a learned potential, on a structure that the potential relaxed and DFT didn't gives TiCuSiP [P4/nmm, tetragonal] a mean atomic volume of the structure optimised with a machine-learned potential and not with DFT of 13.56 A^3/atom, a MLIP formation energy (MLIP-relaxed structure, no DFT relaxation) of -0.570 eV per atom and a MLIP energy above competing phases (MLIP-relaxed structure, no DFT relaxation) of 60 meV atom⁻¹.

a learned potential, on a structure that the potential relaxed and DFT didn't predicts that LiPt2Be [P4/mmm, tetragonal] has a mean atomic volume of the structure optimised with a machine-learned potential and not with DFT of 11.51 A^3/atom, a MLIP formation energy (MLIP-relaxed structure, no DFT relaxation) of -0.647 eV per atom and a MLIP energy above competing phases (MLIP-relaxed structure, no DFT relaxation) of 31 meV atom⁻¹.

a learned potential, on a structure that the potential relaxed and DFT didn't predicts that Ti6RhIn [Pm-3] has a mean atomic volume of the structure optimised with a machine-learned potential and not with DFT of 16.74 A^3/atom, a MLIP formation energy (MLIP-relaxed structure, no DFT relaxation) of -0.248 eV per atom and a MLIP energy above competing phases (MLIP-relaxed structure, no DFT relaxation) of 76 meV atom⁻¹.

a learned potential, on a structure that the potential relaxed and DFT didn't gives BaPtC3 [P6/mmm, hexagonal] a mean atomic volume of the structure optimised with a machine-learned potential and not with DFT of 15.97 A^3/atom, a MLIP formation energy (MLIP-relaxed structure, no DFT relaxation) of -0.314 eV per atom and a MLIP energy above competing phases (MLIP-relaxed structure, no DFT relaxation) of 24 meV atom⁻¹.

a learned potential, on a structure that the potential relaxed and DFT didn't gives Pt4ZnAlSi [P4/mmm] a mean atomic volume of the structure optimised with a machine-learned potential and not with DFT of 14.58 A^3/atom, a MLIP formation energy (MLIP-relaxed structure, no DFT relaxation) of -0.684 eV per atom and a MLIP energy above competing phases (MLIP-relaxed structure, no DFT relaxation) of 87 meV atom⁻¹.

a learned potential, on a structure that the potential relaxed and DFT didn't gives Sr4Ti5P2O9 [P4/mmm, tetragonal] a mean atomic volume of the structure optimised with a machine-learned potential and not with DFT of 13.44 A^3/atom, a MLIP formation energy (MLIP-relaxed structure, no DFT relaxation) of -2.887 eV per atom and a MLIP energy above competing phases (MLIP-relaxed structure, no DFT relaxation) of 31 meV atom⁻¹.

a learned potential, on a structure that the potential relaxed and DFT didn't gives HfOsSi [Pnma, orthorhombic] a mean atomic volume of the structure optimised with a machine-learned potential and not with DFT of 15.75 A^3/atom, a MLIP formation energy (MLIP-relaxed structure, no DFT relaxation) of -0.863 eV per atom and a MLIP energy above competing phases (MLIP-relaxed structure, no DFT relaxation) of 9 meV atom⁻¹.

a learned potential, on a structure that the potential relaxed and DFT didn't gives SrMg2Pd3 [P6/mmm] a mean atomic volume of the structure optimised with a machine-learned potential and not with DFT of 19.48 A^3/atom, a MLIP formation energy (MLIP-relaxed structure, no DFT relaxation) of -0.626 eV per atom and a MLIP energy above competing phases (MLIP-relaxed structure, no DFT relaxation) of 79 meV atom⁻¹.

a learned potential, on a structure that the potential relaxed and DFT didn't predicts that CaCuCl [P-3m1, trigonal] has a mean atomic volume of the structure optimised with a machine-learned potential and not with DFT of 23.95 A^3/atom, a MLIP formation energy (MLIP-relaxed structure, no DFT relaxation) of -1.282 eV per atom and a MLIP energy above competing phases (MLIP-relaxed structure, no DFT relaxation) of 150 meV atom⁻¹.

a learned potential, on a structure that the potential relaxed and DFT didn't gives LaPdOTe [P4/nmm, tetragonal] a mean atomic volume of the structure optimised with a machine-learned potential and not with DFT of 20.16 A^3/atom, a MLIP formation energy (MLIP-relaxed structure, no DFT relaxation) of -2.105 eV per atom and a MLIP energy above competing phases (MLIP-relaxed structure, no DFT relaxation) of 114 meV atom⁻¹.

a learned potential, on a structure that the potential relaxed and DFT didn't predicts that HfSiO [P4/nmm] has a mean atomic volume of the structure optimised with a machine-learned potential and not with DFT of 14.60 A^3/atom, a MLIP formation energy (MLIP-relaxed structure, no DFT relaxation) of -1.974 eV per atom and a MLIP energy above competing phases (MLIP-relaxed structure, no DFT relaxation) of 270 meV atom⁻¹.

a learned potential, on a structure that the potential relaxed and DFT didn't gives SbAsO4 [Pna21, orthorhombic] a mean atomic volume of the structure optimised with a machine-learned potential and not with DFT of 12.15 A^3/atom, a MLIP formation energy (MLIP-relaxed structure, no DFT relaxation) of -1.464 eV per atom and a MLIP energy above competing phases (MLIP-relaxed structure, no DFT relaxation) of 36 meV atom⁻¹. Experimentally, SbAsO4 (P21/m) has a volume of 14.65 Å³/atom (diffraction).

a learned potential, on a structure that the potential relaxed and DFT didn't gives La3YH2 [P63/mmc, hexagonal] a mean atomic volume of the structure optimised with a machine-learned potential and not with DFT of 24.64 A^3/atom, a MLIP formation energy (MLIP-relaxed structure, no DFT relaxation) of -0.325 eV per atom and a MLIP energy above competing phases (MLIP-relaxed structure, no DFT relaxation) of 65 meV atom⁻¹.

a learned potential, on a structure that the potential relaxed and DFT didn't gives LiNb6As5Se9 [R3m, rhombohedral] a mean atomic volume of the structure optimised with a machine-learned potential and not with DFT of 17.97 A^3/atom, a MLIP formation energy (MLIP-relaxed structure, no DFT relaxation) of -0.779 eV per atom and a MLIP energy above competing phases (MLIP-relaxed structure, no DFT relaxation) of 96 meV atom⁻¹.

a learned potential, on a structure that the potential relaxed and DFT didn't gives Rb3HfTe3Br [P63/mmc, hexagonal] a mean atomic volume of the structure optimised with a machine-learned potential and not with DFT of 37.58 A^3/atom, a MLIP formation energy (MLIP-relaxed structure, no DFT relaxation) of -1.329 eV per atom and a MLIP energy above competing phases (MLIP-relaxed structure, no DFT relaxation) of 48 meV atom⁻¹.

a learned potential, on a structure that the potential relaxed and DFT didn't predicts that CaNb2AlC2 [P63/mmc, hexagonal] has a mean atomic volume of the structure optimised with a machine-learned potential and not with DFT of 15.04 A^3/atom, a MLIP formation energy (MLIP-relaxed structure, no DFT relaxation) of -0.259 eV per atom and a MLIP energy above competing phases (MLIP-relaxed structure, no DFT relaxation) of 301 meV atom⁻¹.

a learned potential, on a structure that the potential relaxed and DFT didn't predicts that Nb2P8O25 [R-3, rhombohedral] has a mean atomic volume of the structure optimised with a machine-learned potential and not with DFT of 13.00 A^3/atom, a MLIP formation energy (MLIP-relaxed structure, no DFT relaxation) of -2.366 eV per atom and a MLIP energy above competing phases (MLIP-relaxed structure, no DFT relaxation) of 85 meV atom⁻¹.

a learned potential, on a structure that the potential relaxed and DFT didn't gives Sc2RuBe [Fm-3m, cubic] a mean atomic volume of the structure optimised with a machine-learned potential and not with DFT of 16.10 A^3/atom, a MLIP formation energy (MLIP-relaxed structure, no DFT relaxation) of -0.340 eV per atom and a MLIP energy above competing phases (MLIP-relaxed structure, no DFT relaxation) of 70 meV atom⁻¹.

a learned potential, on a structure that the potential relaxed and DFT didn't predicts that Li4Mg2B6H3 [P-3m1] has a mean atomic volume of the structure optimised with a machine-learned potential and not with DFT of 9.17 A^3/atom, a MLIP formation energy (MLIP-relaxed structure, no DFT relaxation) of -0.226 eV per atom and a MLIP energy above competing phases (MLIP-relaxed structure, no DFT relaxation) of 80 meV atom⁻¹.

a learned potential, on a structure that the potential relaxed and DFT didn't gives Hf8As7 [Fm-3m, cubic] a mean atomic volume of the structure optimised with a machine-learned potential and not with DFT of 20.10 A^3/atom, a MLIP formation energy (MLIP-relaxed structure, no DFT relaxation) of -0.967 eV per atom and a MLIP energy above competing phases (MLIP-relaxed structure, no DFT relaxation) of 178 meV atom⁻¹.

a learned potential, on a structure that the potential relaxed and DFT didn't gives Nb6RhIn [Pm-3, cubic] a mean atomic volume of the structure optimised with a machine-learned potential and not with DFT of 17.55 A^3/atom, a MLIP formation energy (MLIP-relaxed structure, no DFT relaxation) of -0.166 eV per atom and a MLIP energy above competing phases (MLIP-relaxed structure, no DFT relaxation) of 25 meV atom⁻¹.

a learned potential, on a structure that the potential relaxed and DFT didn't predicts that BaAuH [P4/nmm] has a mean atomic volume of the structure optimised with a machine-learned potential and not with DFT of 23.05 A^3/atom, a MLIP formation energy (MLIP-relaxed structure, no DFT relaxation) of -0.439 eV per atom and a MLIP energy above competing phases (MLIP-relaxed structure, no DFT relaxation) of 198 meV atom⁻¹.

a learned potential, on a structure that the potential relaxed and DFT didn't gives AlSbF6 [R-3, rhombohedral] a mean atomic volume of the structure optimised with a machine-learned potential and not with DFT of 13.33 A^3/atom, a MLIP formation energy (MLIP-relaxed structure, no DFT relaxation) of -3.052 eV per atom and a MLIP energy above competing phases (MLIP-relaxed structure, no DFT relaxation) of 122 meV atom⁻¹.

a learned potential, on a structure that the potential relaxed and DFT didn't gives NaHfReB6 [R3m, rhombohedral] a mean atomic volume of the structure optimised with a machine-learned potential and not with DFT of 9.19 A^3/atom, a MLIP formation energy (MLIP-relaxed structure, no DFT relaxation) of -0.346 eV per atom and a MLIP energy above competing phases (MLIP-relaxed structure, no DFT relaxation) of 168 meV atom⁻¹.